DFT results

With HSE, we obtain for rhombohedral PdF3 in R-3 an E_f of -1.37 eV atom⁻¹. Measurements on it find a formation enthalpy of -482 kJ/mol.